First-principles data

crystal, symmetry, system, experimental value, functional, remark, calculated band-gap energy [eV]
CsSnBrI2 perovskite, P4/mmm, "+1.5% biaxial strain in the (001) plane, other dimensions held", unstrained CsSnBrI2 (phase not stated): optical gap = 1.37 eV (Tauc plot), rev-vdW-DF2, -, 0.59
Al3As2Sb, P3m1, -, -, PBE0, -, 2.02
ordered Hg0.25Zn0.75S0.75Se0.25, P3m1, "+3% uniaxial strain along [1-100], other dimensions held", -, HSE06 hybrid DFT, -, 1.88
Sb2Te3, -, 2D slab, -, HSE06@PBE, -, 1.04
AuCu2Sn3, Cm, -0.75% biaxial strain in the (001) plane, -, DFT (PBE), -, 0.00
Y3Sc4N7, R-3m, R-3m order with 29% unlike pairs, -, optB88-vdW, doubtful: the gap is so narrow that the bands may be crossed or inverted, 0.03
ordered LiTa0.5Nb0.5O3, P4/m, -, -, r2SCAN+rVV10, -, 2.43
ordered MoS1.5Se0.5, P3m1, -, "MoS1.5Se0.5 (alloy, P63/mmc): optical gap = 1.79 eV (1 layer, photoluminescence)", HSE06@PBE, -, 1.23
GeSb2Se2Te2, -, 2D slab, -, HSE06 hybrid DFT, "doubtful: the step to a band edge, which was taken from another method's bands, may not hold here", 0.42
SrHfRu2Ge2, Pmn21, +1% uniaxial strain along [010], -, AM05, -, 0.00
ordered PbS0.2Se0.4Te0.4, R3m, -, -, HSE06 hybrid DFT, -, 0.81
Li2Ti3NbO8, R-3m, -, -, revPBE, -, 0.00